Calculated properties

- KNaYScTe4 [P2/m, #10]: PBEsol (remark: doubtful) ⟨ε_∞⟩ 8.109, n_∞ (orientational average) 2.848
- Sc3AlN4 (scandium aluminum nitride) [C2/m, #12], biaxial ε_∥ = +1.5%, (001) plane: LAK theoretical band gap 0.88 eV
- BaSrSTe [R3m, #160]: PET-MAD-S 1.6 (machine-learned potential) (remark: without LO-TO splitting) ω_max(Γ) 187 1/cm
- Pb2Mg2S3Se [R-3m, #166], in the Pb2Cd2S3Se lattice: HSE06 theoretical band gap 1.20 eV
- CaS3 [Aea2], on the lattice of SrS3: DD-RSH-CAM theoretical band gap 2.74 eV
- Li4AuI2Cl [P2/m]: MACE-MPA-0+D3(BJ) (machine-learned potential) lowest zone-center optical phonon frequency (negative if imaginary) 26.56 1/cm
- ScHfV2P2 [I4mm]: LDA DOS near E_F (about ±0.2 eV) 0.401 states/eV per atom
- Sc4Zr2ZnGaC2 [I4/mmm, #139]: PET-MAD-S 1.6 (machine-learned potential) (remark: doubtful: the cell and its end members may not have kept one structure) ΔH_mix relative to Sc2ZrGaC (P4/mmm) and Sc2ZrZnC (P4/mmm) -2.760 meV/atom
- InAlSe2 (indium aluminum selenide) [Cc, #9]: r2SCAN atomic volume 27.5 Å³ per atom
- InGa3P2As2 [P3m1, #156]: PET-OMat-S (machine-learned potential) mean κ_lat (T = 300 K) 12.68 W m-1 K-1, κ_lat ⊥ c at 300 K 14.39 W m-1 K-1, lattice thermal conductivity κ_L along c at 300 K 9.259 W m-1 K-1, orientation-averaged phonon thermal conductivity at 300 K for isotopically pure material 12.84 W m-1 K-1
- Sc-La-Ga compound ScLa2Ga3 [P4/mmm, #123]: PET-OMat-S (machine-learned potential) K_0 58 GPa
- ZrV2C (zirconium vanadium carbide) [Cmcm, #63]: PET-OMat-S (machine-learned potential) formation energy per atom -0.33 eV atom⁻¹
- BeZn3Te4 (beryllium zinc telluride) [I-42m, #121]: r2SCAN unit-cell edge length a 6.001 Å, lattice parameter c 11.98 Å, D_calc 5.508 g/cc, average nearest-neighbor distance 2.534 Å, shortest center-to-vertex distance in the Te coordination polyhedron 2.469 Å, d_max from Te to its first coordination shell 2.655 Å
- TaV2S5Se [P3m1, #156]: rVV10 formation energy per atom -0.98 eV atom⁻¹
- Nb4Rh4Bi3Sb [P-43m]: PET-OMat-S (machine-learned potential) S-wave velocity of the polycrystalline material 1.715 km/s, Debye temperature (elastic) 208.6 K
- SbRhF6 [R-3, #148]: WC atomic volume 15.4 Å³ per atom
- Nb-Pt-Al compound NbPtAl2 [P4/mmm, #123], +0.75% strain applied along the [001] axis: SCAN (remark: doubtful: it relaxed to a cell whose proportions differ from the given one's by over 8%) atomic volume 15.3 Å³ per atom
- TaAsSe [Pbcm, #57]: r2SCAN lowest zone-center optical phonon frequency (negative if imaginary) 75.58 1/cm
- Fe-Ga-Al-V compound Fe6Ga3AlV2 [Immm, #71]: r2SCAN (remark: doubtful) atomic volume 12.1 Å³ per atom
- Sr-Zn-Mg compound Sr4ZnMg [P4/mmm, #123]: HSE06 theoretical band gap 0.00 eV
- ZnCd2C3N6 [C2/m, #12], biaxial ε_∥ = +1%, (010) plane: r2SCAN+D3(BJ)-ATM elastic strain energy 1.766 meV/atom, average in-plane stress (tensile positive) 2.306 GPa
- GaAlN2 (gallium aluminum nitride) [Pmc21, #26], -3% equibiaxial strain in (001), other strain components zero: r2SCAN elastic strain energy 34.48 meV/atom, average in-plane stress (tensile positive) -17.66 GPa
- tantalum(V) oxide [Pmmn, #59], biaxial ε_∥ = -3%, (001) plane: HSE06 theoretical minimum direct band gap 5.026 eV [observed: unstrained Ta2O5 (Amm2): band gap = 4.0 eV (powder, diffuse reflectance)]
- HfTiNi2Ge2 [R3m]: LDA atomic volume 15.0 Å³ per atom
- SnSeTe [P-3m1], -1.5% biaxial strain in the (0001) plane: HSE06 DOS near E_F (about ±0.2 eV) 0.345 states/eV per atom
- Al-Ta-Pt compound AlTaPt2 [Pmm2, #25]: HISS+SOC DOS near E_F (about ±0.2 eV) 0.264 states/eV per atom, avg. Fermi velocity v_F 7.302 10⁵ m/s
- zinc-blende magnesium selenide: G0W0+BSE 589 nm refractive index with excitonic contributions included 2.224 [observed: MgSe (phase not stated): refractive index = 2.44 (at 589 nm)]
- GeSi11 [Pmm2]: HLE17 orientationally averaged effective hole mass (harmonic average) 0.246 m_e
- NbWSiC3 [P3m1, #156]: rev-vdW-DF2 theoretical band gap 0.00 eV
- RbAgPo [P4/nmm, #129]: PET-MAD-S 1.6 (machine-learned potential) elastic stiffness constant C44 7.55 GPa, Poisson's ratio (Voigt–Reuss–Hill average) 0.301, longitudinal wave velocity of the polycrystalline aggregate 2.330 km/s, S-wave velocity of the polycrystalline material 1.243 km/s, Debye temperature (elastic) 126.4 K
- germanium(IV) sulfide [I-42d, #122], biaxial ε_∥ = +3%, (001) plane: r2SCAN elastic strain energy 2.500 meV/atom, average in-plane stress (tensile positive) 0.563 GPa
- Pt2AgB [P-3m1]: PBEsol (remark: without LO-TO splitting) ω_max(Γ) 517 1/cm